DFT results

| crystal | symmetry | theory | remark | result | experimental value |
|---|---|---|---|---|---|
| alpha-Dy | - | r2SCAN meta-GGA | 4f moments left out; the magnetic order is undecided | largest atomic moment 0.35 μB; magnetisation 0.22 T; size of the spin polarisation at Fermi level 1 %; lead of parallel spins over the best other order 0.9 meV per magnetic atom | ordered moment 10 μB (hcp, for Dy, approximate), saturation magnetisation 3.669 T (0 K) |
| La5Si3O13 | P63/m | r2SCAN meta-GGA | - | largest atomic moment 0.17 μB; magnetisation 0.00 T; lead of parallel spins over the best other order -2 meV per magnetic atom | - |
| IrBe4Cd3Sn8P16 | I-4 | r2SCAN meta-GGA | - | largest atomic moment 0.48 μB; magnetisation 0.00 T; lead of parallel spins over the best other order -39 meV per magnetic atom | - |
| Co2(PO4)F | Cc | r2SCAN+U | - | largest atomic moment 2.64 μB; magnetisation 0.00 T; lead of parallel spins over the best other order -6.2 meV per magnetic atom | - |
| FeCu | P4/mmm | r2SCAN meta-GGA | - | largest atomic moment 2.94 μB; magnetisation 1.43 T; size of the spin polarisation at Fermi level 53 %; lead of parallel spins over the best other order 74 meV per magnetic atom | Fe0.5Cu0.5 (alloy, Fm-3m): ordered moment 2.35 μB (for Fe, low-temperature saturation magnetization); FeCu (alloy, Fm-3m): saturation moment per atom 1.162 μB (0 K, saturation magnetization) |
| Sc15MoC8 | P3m1 | r2SCAN meta-GGA | - | largest atomic moment 0.27 μB; magnetisation 0.05 T; size of the spin polarisation at Fermi level 34 %; lead of parallel spins over the best other order 8 meV per magnetic atom | - |
| alpha-Cu3V2O8 | P-1 | r2SCAN+U+rVV10 | - | largest atomic moment 0.67 μB; magnetisation 0.00 T; lead of parallel spins over the best other order -10 meV per magnetic atom | - |
| Y2MnFeO6 | P21/c | r2SCAN meta-GGA | the magnetic order is undecided | largest atomic moment 3.76 μB; magnetisation 0.10 T; lead of parallel spins over the best other order -134 meV per magnetic atom | - |